Computed values

Crystal  Space group  Case  Functional  Volume [A^3/atom]  experimental value
NaAcFeH6  P3m1, trigonal  -  hybrid DFT (HSE06)  10.4  -
Y6Cu6InGe2  C2/m  -  DFT (r2SCAN)  20.2  -
CoPdHf3Si4  Cm, monoclinic  -  DFT-PBEsol  15.3  -
B13C2  R-3m  -  DFT (r2SCAN)  7.4  -
Ti3MoCu3  R3m, rhombohedral  -  DFT-PBEsol  14.3  -
CdBiAsO5  P-1, triclinic  -1.5% biaxial strain in the (001) plane  MACE-MPA-0 (machine-learned potential)  15.1  -
Ta2Co3NiSi6  R3m, rhombohedral  at 6 GPa  DFT (r2SCAN)  13.4  -
ScAgGa  P-62m, hexagonal  -  BEEF-vdW  19.0  -
antifluorite lithium sulfide  Fm-3m, cubic  -  DFT (r2SCAN)  15.6  volume 15.62 Å³/atom (diffraction)
ordered Sr0.75Ca0.25O3  C2, monoclinic  -  DFT (r2SCAN)  13.8  -
Pt2In  P6_3/mmc, hexagonal  at 15 GPa  PET-OMat-S (machine-learned potential)  16.1  -
In2Ti2O7  C2/m, monoclinic  -2% biaxial strain in the (001) plane  DFT-PBEsol  13.4  -
Fe3Zn  R-3m, rhombohedral  -  PET-OMat-S (machine-learned potential)  11.2  -
Zr5Se4  I4/m, tetragonal  -  DFT-PBEsol  21.4  -
Hf5In2N3  R-3m, rhombohedral  -  PET-OMat-S (machine-learned potential)  15.9  -
Hf2B3C  Imm2, orthorhombic  -2% uniaxial strain along [010]  DFT (r2SCAN)  9.5  -